HSEsol predicts that Li₂WO₄-I has an a of 14.259 Å and a lattice parameter c of 9.505 Å. Experiment gives it a = 14.361, c = 9.602 Å (diffraction).

RPBE gives Zr5Ge3 in P63/mcm an a of 8.146 Å and a lattice parameter c of 5.670 Å. When it is measured, a = 7.99, c = 5.59 Å (D8_8).

r2SCANh predicts that orthorhombic LaFeO₃ in Pnma has an a of 5.565 Å, a lattice parameter b of 7.840 Å and a lattice parameter c of 5.539 Å. As measured, it has a = 5.562, b = 7.852, c = 5.554 Å (powder XRD, on the paper's own axes).

BLYP predicts that sigma-Ta2Al in P42/mnm has an a of 10.036 Å and a lattice parameter c of 5.271 Å. As measured, Ta2Al (P42/mnm) has a = 9.828, c = 5.232 Å (Nb2Al type).

r2SCAN0 predicts that Re₄Si₇ in Cm has an a of 23.020 Å, a lattice parameter b of 3.116 Å, a lattice parameter c of 8.241 Å and an angle β between lattice vectors a and c of 92.85 deg.

optB86b-vdW gives RbPb₂Br₅ in I4/mcm an a of 8.423 Å and a lattice parameter c of 14.364 Å. In the lab, it shows a = 8.43, c = 14.5 Å (K3_4).

PBE0 gives B35 FeGe an a of 5.066 Å and a lattice parameter c of 4.213 Å. Experimentally, it has a = 4.998, c = 4.051 Å (single crystal, 293 K, single-crystal X-ray diffraction).

BLYP predicts that Cu3SbSe4 in I-42m has an a of 5.861 Å and a lattice parameter c of 11.684 Å. Experimentally, it has a = 5.649, c = 11.243 Å (tetragonal permingeatite, ceramic, XRD).

revPBE+D3 gives AlN in F-43m an a of 4.361 Å. Experimentally, it has a = 4.38 Å (zincblende, metastable polytype).

DFT (PBE) gives phenacite (Be₂SiO₄) an a of 12.575 Å and a lattice parameter c of 8.315 Å. Experimentally, it has a = 12.472, c = 8.252 Å (phenacite).

RPBE predicts that ordoñezite (ZnSb₂O₆) has an a of 4.806 Å and a lattice parameter c of 9.465 Å. As measured, it has a = 4.653, c = 9.28 Å (single crystal, X-ray diffraction).

LAK gives RbSn₂Br₅ in I4/mcm an a of 8.716 Å and a lattice parameter c of 14.619 Å. In the lab, it shows a = 8.433, c = 14.735 Å (tetragonal, (NH4)Pb2Br5 type, 295 K, neutron powder diffraction).